DFT results

compound, symmetry, case, functional, remark, computed electronic band gap [eV], lab value
SnCSi6, R3m, "(11-20) surface, 11.2 Å film", r2SCAN+rVV10, -, 0.00, -
SbPbAsO6 (11-20) surface, P312, 5.2 Å thick layer, GGA-PBE, -, 2.71, -
BiSbSeTe2, C2/m, -, r2SCAN+D4, doubtful: the gap is so narrow that the bands may be crossed or inverted, 0.06, -
B3SbAs2 (010) surface, Imm2, 20.9 Å thick layer, r²SCAN, -, 0.16, -
zinc-blende SiGe (110) surface, -, H-capped slab of thickness 9.9 Å, PBE0@PBE, -, 2.44, "Si0.5Ge0.5 (alloy, amorphous): optical gap 1.45 eV (film, hydrogenated a-Si,Ge:H, about 50 at.% Ge, glow discharge, Tauc plot)"
B20 RuGe, -, -, GGA-PBEsol, doubtful: the gap is so narrow that the bands may be crossed or inverted, 0.14, "band gap 0.15 eV (B20 cubic, ceramic, electrical resistivity)"
Nb3Te4 (niobium telluride), P63/m, -, GGA-PBEsol, -, 0.00, "band gap 0 eV (Nb3Te4 type, a metal, no gap)"
InGaS3 (indium gallium sulfide), R3c, "(11-20) slab, 9.5 Å thick layer", PBE0@PBE, -, 2.64, bulk InGaS3 (P61): band gap 2.73 eV (imaging spectroscopic ellipsometry)
MnCdV2O7 (manganese cadmium vanadium oxide), C2, -, DFT-LDA, not the ground state; doubtful: the gap is so narrow that the bands may be crossed or inverted, 0.13, -
Al2PSb (11-20) surface, P3m1, 8.2 Å thick layer, GGA-PBEsol, -, 1.21, -
pyrite-type SnO2, Pa-3, "(001) surface, 10.2 Å film", RPBE, -, 0.73, "bulk SnO2 (rutile, P42/mnm): band gap 3.8 eV (powder, UV-vis-NIR diffuse reflectance)"
HfPtSi (hafnium platinum silicide), Pnma, -, HSEsol, -, 0.00, -
3R-MoSe2, R3m, "sheet, 1 layer", DFT-LDA, -, 1.56, "MoSe2 (3-layer polytype, R3m): optical gap 1.51 eV (nanostructure, 2 layers, photoluminescence)"
Cd3SSe2 (010) surface, Imm2, 6.4 Å thick layer, HSE06@PBE, -, 2.43, -
Li-Ag compound Li3Ag, P63/mmc, "(0001) slab, 11.6 Å thick layer", PW91, -, 0.00, -
w-indium nitride (10-10) surface, -, 12.2 Å thick layer, HSEsol, -, 0.84, bulk InN (P63mc): band gap 0.7 eV (approximate)
SnGeSSe, Pmc21, "two-dimensional (2D) nanosheet, 4L", HSE06@PBE, -, 1.04, -
YSc2InAlN5, Imm2, -, rSCAN, -, 1.20, -
AlB2-type scandium diboride (11-20) surface, -, 9.4 Å thick layer, GGA-PBEsol, -, 0.00, "bulk ScB2 (P6/mmm): band gap 0 eV (a metal, no gap)"
Al2NP, Pmc21, -, GGA-PBE, -, 0.56, -
zinc-blende scandium nitride, -, -, GW (G0W0@PBE), -, 3.37, ScN (Fm-3m): band gap 0.9 eV
GeCr2SiTe6, R3, -, DFT-LDA, -, 0.00, -
Cd2TeSe, R3m, -, r2SCAN+D3(BJ), -, 0.69, -
WZ gallium arsenide (10-10) surface, -, 13.7 Å thick layer, DFT-LDA, -, 0.83, GaAs (phase not stated): band gap 1.43 eV (low-temperature grown)